Calculated properties

Within DFT (r2SCAN), ordered MgS0.25Se0.5Te0.25 (R3m, No. 160) is found to have a hole mass (harmonic mean over directions) of 0.516 m_e.
Within DFT (PBEsol), Ba2Bi2O2S3 (C2/m, No. 12) (-2.25% equibiaxial strain in (100), other strain components zero) is found to have a static dielectric constant of 30.4.
Cu6BSn2 (Fm-3m, No. 225) was studied in DFT (PBEsol), where its formation energy equals 0.16 eV per atom.
LiSr2AuO4 (P4/mmm, No. 123) was studied in M11-L, where its electron effective mass equals 0.93 electron masses.
RhPd (P4/mmm, No. 123) was studied in DFT (PBEsol), where its resistivity times mean free path, ρλ (in the basal plane) equals 4.147 10⁻¹⁶ Ω m² and its resistivity times mean free path, ρλ (along c) equals 3.659 10⁻¹⁶ Ω m².
CsRb2Ir3Te6 (Cm, No. 8) was studied in MACE-MPA-0 (machine-learned potential), where its formation energy equals -0.50 eV per atom.
RbNaCdO2 (C2/m, No. 12) was studied in DFT (r2SCAN) (remark: without LO-TO splitting), where its highest zone-center phonon equals 477 cm⁻¹.
ZnN6 (C2, No. 5) (+3% [100] uniaxial strain) was studied in DFT (r2SCAN), where its energy relative to the unstrained cell equals 0.730 meV/atom and its uniaxial stress, positive in tension equals 0.588 GPa.
In the lab, unstrained ZnS (10-layer polytype, P63mc) shows a volume of 19.76 Å³/atom (diffraction). ZnS (zinc(II) sulfide) (P3m1, No. 156) (+1% isotropic strain within the (11-20) plane) was studied in DFT (PBEsol), where its volume equals 19.5 Å³ per atom.
La3BiAs2 (Immm, No. 71) was studied in DFT (r2SCAN), where its density equals 6.683 g/cm³, its mean distance to the nearest neighbour equals 3.109 Å, its lattice constant a equals 4.470 Å, its lattice constant b equals 6.385 Å, its lattice constant c equals 13.51 Å and its mean distance from the Bi site to its 6 nearest neighbours equals 3.256 Å.
TiNb2Si6 (C222, No. 21) was studied in PBEsol+DMFT, where its largest lasting moment of a d shell in the paramagnet equals 0.054 μB, its largest instantaneous moment of a d shell equals 1.713 μB and its mass enhancement of the quasiparticles equals 1.074.
Within HSE06+BSE, La2LuAlO6 (P2_1/c, No. 14) (remark: doubtful) is found to have a binding energy of the lowest direct exciton of 0.607 eV, an energy of the lowest bright exciton of 5.515 eV and a refractive index at 589 nm with excitons of 2.128.
Within DFT (r2SCAN), MnPtO3 (R-3) is found to have a volume of 11.3 Å³ per atom.
Within OFR2, TiNi2Cu (P4/mmm, No. 123) is found to have a volume of 11.9 Å³ per atom.
Within HLE17, Mg2AlNbO6 (Fm-3m) is found to have an electron effective mass of 0.39 electron masses.
Within DFT (PBEsol), ordered LaHf0.25Zr0.75Ge (C2/m, No. 12) is found to have a volume of 24.3 Å³ per atom.